PbNi8Co3(PO4)8 (No. 1) was studied in r2SCAN+U, where its modulus of elasticity in shear equals 44 GPa and its modulus of elasticity in tension equals 115 GPa.

Y3Zr(PO4)4 (No. 1) was studied in r2SCAN meta-GGA, where its ΔH_f equals -3.13 eV atom⁻¹.

Within r2SCAN meta-GGA, Hf4BN3 (No. 12) is found to have a magnetic moment per atom of 0.00 μB/atom.

Within HSE06+TS (on r2SCAN+rVV10's structures, with its gain from restacking), Sb2TeS5 (Cmcm) (scheme: MBD-FI, parts: layers) is found to have a HSE06+TS exfoliation energy of 21.3 meV/Å².

Within r2SCAN meta-GGA, Ca2Ir (No. 140) is found to have a compression modulus of 56 GPa.

Sc4Nb4(TeO4)(PO4)8(SO4)3 (No. 1) was studied in an optimally tuned hybrid with spin-orbit coupling, where its calculated energy band gap equals 5.58 eV.

CsLuZnS3 (Cmcm) was studied in r2SCAN+rVV10, where its E_b (hydrogenic donor) equals 151.97 meV, its hydrogenic donor radius equals 5.2 Å and its static relative permittivity ε_r screening a point charge equals 9.7.

The (11-21) surface of HfRhGe (P-62m) was studied in RPBE, where its O adsorption energy (RPBE) equals -1.74 eV.

KTi5Te10 (No. 2) was studied in r2SCAN+rVV10, where its ΔH_f equals -0.86 eV atom⁻¹.

Within r2SCAN meta-GGA, a Zr2TlN MAX phase(10-11) slab is found to have an E_surf of 1.46 J/m2.

a Na2Ag4In3(10-10) slab (No. 164) (slab: large) was studied in the study of adsorption in BEEF-vdW (on RPBE's structures), where its standard deviation of the chlorine adsorption energy over the BEEF-vdW ensemble equals 0.23 eV.

Within r2SCAN meta-GGA, a Ta3Ru4Cu(100) slab (No. 229) is found to have a workfunction of 3.41 eV.

The (112) surface of Pb18TiSnO22 (I4) was studied in r2SCAN+rVV10 (remark: may be polar), where its E_surf equals 0.61 J/m2.

Within DD-RSH-CAM with spin-orbit coupling, Hg2ZnS3 (No. 36) is found to have a calculated excess of the smallest direct bandgap over the fundamental bandgap at the DD-RSH-CAM level of 0.00 eV.

KAuTe (No. 194) was studied in r2SCAN meta-GGA, where its atomic volume equals 31.4 Å³/atom. Experiment gives KAuTe (P63/mmc) a volume of 30.36 Å³/atom (diffraction).

a Ca2ScTaO6(001) slab (No. 14) was studied in r2SCAN+U+rVV10, where its E_surf equals 1.56 J/m2.

LaVN3 (P1) was studied in HSE06 hybrid DFT, where its calculated smallest direct band-gap energy E_g,dir equals 2.02 eV and its calculated energy gap including spin-orbit interaction equals 1.61 eV.

Within r2SCAN meta-GGA, LaZrSbO6 (No. 149) is found to have a magnetic moment per atom of 0.00 μB/atom.

Er6Cu16Al7 (No. 225) was studied in r2SCAN meta-GGA (remark: 4f levels left out), where its calculated energy band gap equals 0.00 eV.

Within r2SCAN meta-GGA, Tb4SiSe3 (No. 139) is found to have an elongation of the equilibrium crystal habit of 1.06, a particle flatness (Wulff model) of 1, an average surface energy γ_avg of the Wulff particle of 0.69 J/m2, a formation energy ΔE_f for a 5 nm crystallite of -1.704 eV atom⁻¹, a sphericity of the equilibrium crystal shape of 0.81 and an A({001})/A_total from the Wulff construction of 31.6 %.

a MgHf4N5(100) slab (No. 87) was studied in r2SCAN meta-GGA, where its E_surf equals 2.04 J/m2.

Within r2SCAN meta-GGA, a PrAsTe(101) slab (No. 62) is found to have an E_surf of 0.68 J/m2.

a Nb2MoB2(201) slab (No. 127) was studied in r2SCAN meta-GGA, where its E_surf equals 3.12 J/m2.

Within HSE06 with spin-orbit coupling where it matters, at 300 K, Cu2CdSiTe2S2 (C2) is found to have a valence-band DOS effective mass m_d* from HSE06 of 0.48 m_e.